First-principles data

Calculations on As1 Na1 Zn1 in P4/nmm, tetragonal (temperature: 300) with Boltzmann equation in r2SCAN yield a Tr(κ_L)/3 at 300 K from DFT (r2SCAN) and the Boltzmann transport equation of 2.63 W/m·K, a smallest principal value of the lattice thermal conductivity tensor at 300 K from the Boltzmann transport equation with r²SCAN of 1.66 W/m·K and a ratio of κ_L in the most conductive direction to that in the least conductive at 300 K (Boltzmann transport, r²SCAN) of 1.88.
Calculations on Cl1 O1 Pt1 S2 Tm1 in P3̄m1, trigonal with Boltzmann equation in r2SCAN+rVV10 yield a Tr(κ_L)/3 at 300 K from DFT (r2SCAN) and the Boltzmann transport equation of 41.78 W/m·K, a relative coherence contribution to the lattice thermal conductivity at 300 K (BTE, r2SCAN) of 0.0 % and a mode-averaged phonon linewidth normalized by frequency at 300 K in r2SCAN with van der Waals corrections of 0.5 %.
Calculations on gamma-Sr₂GeSe₄ (temperature: 300) with Boltzmann equation in r2SCAN yield a Tr(κ_L)/3 at 300 K from DFT (r2SCAN) and the Boltzmann transport equation of 0.49 W/m·K.
Calculations on Mg1 O4 S1 in Cmcm, orthorhombic with Boltzmann equation in r2SCAN yield a Tr(κ_L)/3 at 300 K from DFT (r2SCAN) and the Boltzmann transport equation of 9.22 W/m·K.
With Boltzmann equation in r2SCAN, we obtain for AgAuGa2Te4 in I-4 (temperature: 300) a Tr(κ_L)/3 at 300 K from DFT (r2SCAN) and the Boltzmann transport equation of 0.47 W/m·K, a smallest principal value of the lattice thermal conductivity tensor at 300 K from the Boltzmann transport equation with r²SCAN of 0.41 W/m·K and a ratio of κ_L in the most conductive direction to that in the least conductive at 300 K (Boltzmann transport, r²SCAN) of 1.23.
Calculations on O2 Rb1 Y1 in R3̄m, rhombohedral (temperature: 300) with Boltzmann equation in r2SCAN yield a Tr(κ_L)/3 at 300 K from DFT (r2SCAN) and the Boltzmann transport equation of 7.73 W/m·K, a lattice thermal conductivity along the least conductive direction at 300 K (r2SCAN) of 4.77 W/m·K, a maximum-to-minimum directional phonon thermal conductivity ratio at 300 K from the r²SCAN functional of 1.9, a mean fractional phonon linewidth ⟨Γ/ω⟩ at T = 300 K from r²SCAN of 1.7 % and a relative coherence contribution to the lattice thermal conductivity at 300 K (BTE, r2SCAN) of 2 %.
Calculations on CsBeB3N4 in P63/mmc (temperature: 300) with Boltzmann equation in r2SCAN yield a Tr(κ_L)/3 at 300 K from DFT (r2SCAN) and the Boltzmann transport equation of 16.91 W/m·K, a lattice thermal conductivity along the least conductive direction at 300 K (r2SCAN) of 2.47 W/m·K, a maximum-to-minimum directional phonon thermal conductivity ratio at 300 K from the r²SCAN functional of 9.7, a mean fractional phonon linewidth ⟨Γ/ω⟩ at T = 300 K from r²SCAN of 5.3 % and a relative coherence contribution to the lattice thermal conductivity at 300 K (BTE, r2SCAN) of 1 %.
Calculations on La4 O6 Te3 Y2 in I4/mmm, tetragonal (temperature: 300) with Boltzmann equation in r2SCAN yield a Tr(κ_L)/3 at 300 K from DFT (r2SCAN) and the Boltzmann transport equation of 4.47 W/m·K and a relative coherence contribution to the lattice thermal conductivity at 300 K (BTE, r2SCAN) of 5 %.
With Boltzmann equation in r2SCAN, we obtain for olivine-type LiMgPO₄ (temperature: 300) a Tr(κ_L)/3 at 300 K from DFT (r2SCAN) and the Boltzmann transport equation of 5.30 W/m·K, a lattice thermal conductivity along the least conductive direction at 300 K (r2SCAN) of 4.16 W/m·K, a maximum-to-minimum directional phonon thermal conductivity ratio at 300 K from the r²SCAN functional of 1.5, a mean fractional phonon linewidth ⟨Γ/ω⟩ at T = 300 K from r²SCAN of 3.7 % and a relative coherence contribution to the lattice thermal conductivity at 300 K (BTE, r2SCAN) of 11 %. Measurements on it find a thermal conductivity of 7.1 W/(m K) (ceramic, sintered tape).
With Boltzmann equation in r2SCAN, we obtain for LaLuO3 in Pnma a Tr(κ_L)/3 at 300 K from DFT (r2SCAN) and the Boltzmann transport equation of 2.81 W/m·K.
Calculations on Ge1 In7 Ir1 O8 in F4̄3m, cubic with Boltzmann equation in r2SCAN yield a Tr(κ_L)/3 at 300 K from DFT (r2SCAN) and the Boltzmann transport equation of 5.56 W/m·K.
With Boltzmann equation in r2SCAN, we obtain for Cs1 N4 Ta1 W1 in P6₃, hexagonal (temperature: 300) a Tr(κ_L)/3 at 300 K from DFT (r2SCAN) and the Boltzmann transport equation of 1.43 W/m·K.
Calculations on Rb2PtI6 in I4/m (temperature: 300) with Boltzmann equation in r2SCAN+rVV10 yield a Tr(κ_L)/3 at 300 K from DFT (r2SCAN) and the Boltzmann transport equation of 0.25 W/m·K.
Calculations on MgGa2As2Se2S2 in P-3m1 (temperature: 300) with Boltzmann equation in r2SCAN+rVV10 yield a Tr(κ_L)/3 at 300 K from DFT (r2SCAN) and the Boltzmann transport equation of 17.11 W/m·K, a smallest principal value of the lattice thermal conductivity tensor at 300 K from the Boltzmann transport equation with r²SCAN of 0.77 W/m·K, a ratio of the largest to the smallest principal lattice thermal conductivity at 300 K in r2SCAN with van der Waals interactions of 32.9, a mode-averaged phonon linewidth normalized by frequency at 300 K in r2SCAN with van der Waals corrections of 0.9 % and a relative coherence contribution to the lattice thermal conductivity at 300 K (BTE, r2SCAN) of 1 %.
Calculations on Na1 O2 Y1 in R3̄m, rhombohedral (temperature: 300, grain: 20) with Boltzmann equation in r2SCAN yield a Tr(κ_L)/3 at 300 K from DFT (r2SCAN) and the Boltzmann transport equation of 8.31 W/m·K, a smallest principal value of the lattice thermal conductivity tensor at 300 K from the Boltzmann transport equation with r²SCAN of 4.30 W/m·K, a ratio of κ_L in the most conductive direction to that in the least conductive at 300 K (Boltzmann transport, r²SCAN) of 2.40, a mean relative phonon linewidth at 300 K (BTE, r2SCAN) of 2.3 %, a relative coherence contribution to the lattice thermal conductivity at 300 K (BTE, r2SCAN) of 2 % and a lattice contribution to the thermal conductivity κ_lat (300 K, 20 nm grains, r2SCAN) of 4.1 W/m·K.
With Boltzmann equation in r2SCAN+rVV10, we obtain for Hf2N2Se in P63/mmc (temperature: 300) a Tr(κ_L)/3 at 300 K from DFT (r2SCAN) and the Boltzmann transport equation of 18.48 W/m·K.
With Boltzmann equation in r2SCAN+rVV10, we obtain for P2 Pd3 S8 in P3̄m1, trigonal a Tr(κ_L)/3 at 300 K from DFT (r2SCAN) and the Boltzmann transport equation of 2.79 W/m·K.
Calculations on As4 Ga4 Sr1 in P3̄m1, trigonal (temperature: 300, grain: 50) with Boltzmann equation in r2SCAN yield a Tr(κ_L)/3 at 300 K from DFT (r2SCAN) and the Boltzmann transport equation of 10.68 W/m·K, a smallest principal value of the lattice thermal conductivity tensor at 300 K from the Boltzmann transport equation with r²SCAN of 9.10 W/m·K, a ratio of κ_L in the most conductive direction to that in the least conductive at 300 K (Boltzmann transport, r²SCAN) of 1.26, a mean relative phonon linewidth at 300 K (BTE, r2SCAN) of 0.8 %, a relative coherence contribution to the lattice thermal conductivity at 300 K (BTE, r2SCAN) of 1 % and a lattice contribution to the thermal conductivity κ_lat (300 K, 50 nm grains, r2SCAN) of 5.2 W/m·K.
With Boltzmann equation in r2SCAN+rVV10, we obtain for Pd1 Pt2 S6 in P3m1, trigonal (temperature: 300) a Tr(κ_L)/3 at 300 K from DFT (r2SCAN) and the Boltzmann transport equation of 77.14 W/m·K.
With Boltzmann equation in r2SCAN+U, we obtain for MgNiF6 in R-3 a Tr(κ_L)/3 at 300 K from DFT (r2SCAN) and the Boltzmann transport equation of 10.48 W/m·K.
With Boltzmann equation in r2SCAN, we obtain for Ag1 Cs3 Ge4 in Pmmn, orthorhombic (temperature: 300) a Tr(κ_L)/3 at 300 K from DFT (r2SCAN) and the Boltzmann transport equation of 0.43 W/m·K.
Calculations on La2 O4 Te1 Th1 in P4/mmm, tetragonal (temperature: 300) with Boltzmann equation in r2SCAN yield a Tr(κ_L)/3 at 300 K from DFT (r2SCAN) and the Boltzmann transport equation of 6.69 W/m·K and a relative coherence contribution to the lattice thermal conductivity at 300 K (BTE, r2SCAN) of 2 %.
With Boltzmann equation in r2SCAN+rVV10, we obtain for Cu1 La3 Se7 Si1 in P6₃, hexagonal a Tr(κ_L)/3 at 300 K from DFT (r2SCAN) and the Boltzmann transport equation of 1.88 W/m·K, a smallest principal value of the lattice thermal conductivity tensor at 300 K from the Boltzmann transport equation with r²SCAN of 1.72 W/m·K, a proportion of κ_lat due to interband phonon tunnelling at 300 K (r2SCAN with vdW interactions) of 8 %, a mode-averaged phonon linewidth normalized by frequency at 300 K in r2SCAN with van der Waals corrections of 1.5 % and a ratio of κ_L in the most conductive direction to that in the least conductive at 300 K (Boltzmann transport, r²SCAN) of 1.27.
With Boltzmann equation in r2SCAN, we obtain for Cs1 Cu1 Na2 O2 in Pnnm, orthorhombic (temperature: 300) a Tr(κ_L)/3 at 300 K from DFT (r2SCAN) and the Boltzmann transport equation of 1.46 W/m·K.
Calculations on Al1 P2 Rb1 Zn1 in P6₃mc, hexagonal (temperature: 300) with Boltzmann equation in r2SCAN yield a Tr(κ_L)/3 at 300 K from DFT (r2SCAN) and the Boltzmann transport equation of 5.54 W/m·K and a relative coherence contribution to the lattice thermal conductivity at 300 K (BTE, r2SCAN) of 2 %.
With Boltzmann equation in r2SCAN, we obtain for K2 Nb1 O6 Ta1 in R3m, rhombohedral (temperature: 300, grain: 20) a Tr(κ_L)/3 at 300 K from DFT (r2SCAN) and the Boltzmann transport equation of 8.37 W/m·K, a smallest principal value of the lattice thermal conductivity tensor at 300 K from the Boltzmann transport equation with r²SCAN of 8.18 W/m·K, a ratio of κ_L in the most conductive direction to that in the least conductive at 300 K (Boltzmann transport, r²SCAN) of 1.03, a mean relative phonon linewidth at 300 K (BTE, r2SCAN) of 1.7 %, a relative coherence contribution to the lattice thermal conductivity at 300 K (BTE, r2SCAN) of 6 % and a lattice contribution to the thermal conductivity κ_lat (300 K, 20 nm grains, r2SCAN) of 4.9 W/m·K.
With Boltzmann equation in r2SCAN+rVV10, we obtain for PbTmBiS4 in Pnma (temperature: 300) a Tr(κ_L)/3 at 300 K from DFT (r2SCAN) and the Boltzmann transport equation of 1.00 W/m·K, a smallest principal value of the lattice thermal conductivity tensor at 300 K from the Boltzmann transport equation with r²SCAN of 0.64 W/m·K, a ratio of κ_L in the most conductive direction to that in the least conductive at 300 K (Boltzmann transport, r²SCAN) of 2.39, a mode-averaged phonon linewidth normalized by frequency at 300 K in r2SCAN with van der Waals corrections of 4.5 % and a proportion of κ_lat due to interband phonon tunnelling at 300 K (r2SCAN with vdW interactions) of 21 %.
With Boltzmann equation in r2SCAN, we obtain for BaSm2PdO5 in P4/mbm (temperature: 300) a Tr(κ_L)/3 at 300 K from DFT (r2SCAN) and the Boltzmann transport equation of 3.23 W/m·K, a lattice thermal conductivity along the least conductive direction at 300 K (r2SCAN) of 3.02 W/m·K, a maximum-to-minimum directional phonon thermal conductivity ratio at 300 K from the r²SCAN functional of 1.2, a mean fractional phonon linewidth ⟨Γ/ω⟩ at T = 300 K from r²SCAN of 2.7 % and a relative coherence contribution to the lattice thermal conductivity at 300 K (BTE, r2SCAN) of 13 %.
Calculations on Pb1 S4 Sc2 in Pnma, orthorhombic (temperature: 300) with Boltzmann equation in r2SCAN+rVV10 yield a Tr(κ_L)/3 at 300 K from DFT (r2SCAN) and the Boltzmann transport equation of 1.13 W/m·K, a smallest principal value of the lattice thermal conductivity tensor at 300 K from the Boltzmann transport equation with r²SCAN of 0.67 W/m·K, a ratio of κ_L in the most conductive direction to that in the least conductive at 300 K (Boltzmann transport, r²SCAN) of 2.93, a mode-averaged phonon linewidth normalized by frequency at 300 K in r2SCAN with van der Waals corrections of 5.3 % and a proportion of κ_lat due to interband phonon tunnelling at 300 K (r2SCAN with vdW interactions) of 33 %.
Calculations on S3 Ti1 in P2₁/m, monoclinic with Boltzmann equation in r2SCAN+rVV10 yield a Tr(κ_L)/3 at 300 K from DFT (r2SCAN) and the Boltzmann transport equation of 8.52 W/m·K, a smallest principal value of the lattice thermal conductivity tensor at 300 K from the Boltzmann transport equation with r²SCAN of 1.71 W/m·K, a relative coherence contribution to the lattice thermal conductivity at 300 K (BTE, r2SCAN) of 2 %, a mode-averaged phonon linewidth normalized by frequency at 300 K in r2SCAN with van der Waals corrections of 2.4 % and a ratio of the largest to the smallest principal lattice thermal conductivity at 300 K in r2SCAN with van der Waals interactions of 9.4. Experimentally, S3 Ti1 (P21/m) has a thermal conductivity of 3.5 W/(m K) (polycrystal, 95% dense, laser flash diffusivity from 323 K).
Calculations on O5 Sb2 in C2/c, monoclinic with Boltzmann equation in r2SCAN yield a Tr(κ_L)/3 at 300 K from DFT (r2SCAN) and the Boltzmann transport equation of 16.80 W/m·K.
Calculations on In6 Mo1 O12 in R3̄, rhombohedral (temperature: 300) with Boltzmann equation in r2SCAN yield a Tr(κ_L)/3 at 300 K from DFT (r2SCAN) and the Boltzmann transport equation of 2.15 W/m·K.